Simulation summary

Q: What does r2SCAN meta-GGA give for the HfRu₃Zr₂(101̄0) surface (space group P3̄m1) (3.9-Å-thick slab)?
A: The ⟨dNN⟩ is 2.542 Å, the vertical distance between the film's topmost and bottommost nuclei is 2.607 Å and the shortest interatomic distance is 2.441 Å.

Q: What does DFT-LDA give for the CoMnZn₂(100) surface (space group I4/mmm) (3.6-Å-thick slab)?
A: The D(E) averaged from about 0.2 eV below to about 0.2 eV above EF is 0.731 states/eV per atom, the spin polarisation in the vicinity of the Fermi level is -24.17 % and the maximum local spin moment is 3.745 μ_B.

Q: What does DFT (PBEsol) give for RbS₆Tb₃Tl₂ (space group C2/m)?
A: The magnetic moment per atom is 1.50 μB per atom.

Task: estimate the r2SCAN meta-GGA result for a neutral Si vacancy in Cu3SiTe4 (space group I-42m) (32-atom cell).
Answer: D(E) averaged from about 0.4 eV below to about 0.4 eV above EF 0.535 states/eV per atom

Task: estimate the rVV10 result for S₇Se₃W₅ (space group Cm).
Answer: calculated smallest direct gap 1.669 eV
Experimentally, WS1.4Se0.6 (alloy, P63/mmc) has an optical gap of 1.81 eV (1 layer, micro-photoluminescence peak).

Task: estimate the r2SCAN meta-GGA result for Cs₂I₃Rb (space group Immm).
Answer: formation enthalpy -1.87 eV atom⁻¹

Task: estimate the r2SCAN+rVV10 result for CNbSnV (space group P6̄m2).
Answer: D(E) averaged from about 0.4 eV below to about 0.4 eV above EF 0.628 states/eV per atom

Task: estimate the r2SCAN+rVV10 result for the (100) surface of La2FeAlO6 (space group I4/m) (8.1 Å film) (remark: not the ground state; doubtful: the result may have an error that comes from the set-up or the analysis).
Answer: maximum local spin moment 3.995 μ_B

Q: What does HSE06 hybrid DFT give for the NiRuScZn(110) surface (space group F4̄3m) (6.4-Å-thick slab)?
A: The calculated E_gap is 0.00 eV.

Task: estimate the r2SCAN meta-GGA result for B27 SiTi.
Answer: D(E) averaged from about 0.4 eV below to about 0.4 eV above EF 0.371 states/eV per atom

Task: estimate the r2SCAN meta-GGA result for a neutral tantalum-on-niobium antisite (TaNb) (site 1 of 5) in AsNb₇P₇Ta (space group P2) (cell size N_atoms = 32).
Answer: average outward relaxation of the first-neighbor shell around the defect -0.004 Å and maximum change in position of a host atom 0.006 Å

Task: estimate the HSE06 hybrid DFT result for a tin substitutional on phosphorus (SnP) (next to 3 Al and 1 In) in Al₇As₆InP₂ (space group R3m) (sublattice concentration 1/6).
Answer: calculated largest Eg near the Fermi energy 1.741 eV and calculated electronic gap between occupied and empty levels 0.000 eV

Q: What does DFT-LDA give for the Hg₃SeTe₄Zn₂(010) surface (space group Imm2) (8.9-Å-thick slab) (remark: doubtful: it includes the strain energy of another functional's geometry)?
A: The E_surf is 0.31 J/m^2.

Task: estimate the r2SCAN+SOC result for Al₁₉MgMo₄ (space group P1) (two solute atoms near each other) (remark: doubtful: it includes the strain energy of another functional's geometry).
Answer: defect pairing energy (negative when pairing is favourable) 0.215 eV

Task: estimate the DFT (PBEsol) result for a neutral Ir-on-Mn antisite in Nb2Mn3Ir (space group P63/mmc) (36-atom cell).
Answer: calculated electronic gap between occupied and empty levels 0.000 eV

Q: What does r2SCAN meta-GGA give for the (100) surface of InGaSSe (space group Pmn21) (5.8 Å film)?
A: The electron affinity (EA) is 4.09 eV.